DFT results

formula & space group & case & functional & remark & result & observed \\
\hline
Ba2YSbO6 & R-3 & - & GAM & - & static dielectric constant κ 26.1 & Ba2YSbO6 (cubic, Fm-3m): static permittivity 25 \\
Ni2 Si2 Ta1 & I4/mmm, #139 & - & PET-OMat-S (machine-learned potential) & without LO-TO splitting & highest Γ-point phonon frequency 544 1/cm & - \\
α-Sn & Fd-3m & - & LDA & - & atomic volume 33.6 A^3/atom & volume 34.19 Å³/atom (diffraction) \\
dihafnium nitride & R$\bar{3}$m, #166 & - & r²SCAN & - & ΔH$_f$ -1.33 eV/atom & - \\
C4 Hf2 Si1 Ti1 & P3m1, #156 & - & PBEsol & - & θ$_D$^el 352.0 K & - \\
Sn2MnO4 & P42/mbc & - & HSE06 & not the ground state & largest local spin magnetic moment μ$_{spin}$ 2.781 Bohr magnetons & - \\
Au1 Mo1 Zr2 & Fm$\bar{3}$m, #225 & - & r²SCAN & - & atomic volume 19.1 A^3/atom & - \\
B2 Ca1 Co2 O1 & I4/mmm, #139 & - & HSE06 & - & DOS within ~0.4 eV of E$_F$ 0.100 states/eV per atom; Γ-point frequency of the computational cell's topmost phonon branch 645.4 1/cm & - \\
As2 Ca2 Cs1 Rb1 & P4mm, #99 & - & LDA & - & electron effective mass m* 0.22 m0 & - \\
Rh3 Sb1 & Pm$\bar{3}$m, #221 & -2.4% biaxial strain in the (001) plane & HISS & - & wavenumber of the lowest-lying optical phonon at the Brillouin zone centre (negative if imaginary) 127.9 1/cm & - \\
Fe1 Li1 Nb1 Sn1 & F$\bar{4}$3m, #216 & - & PBEsol+DMFT & - & maximum long-time d-shell magnetic moment in the paramagnetic phase 0.059 Bohr magnetons; highest instantaneous on-site magnetic moment of the d electrons 1.741 Bohr magnetons & - \\
Li1 Na1 Rb2 S2 & P$\bar{4}$m2, #115 & - & PET-OMat-S (machine-learned potential) & - & compression modulus 23 GPa & - \\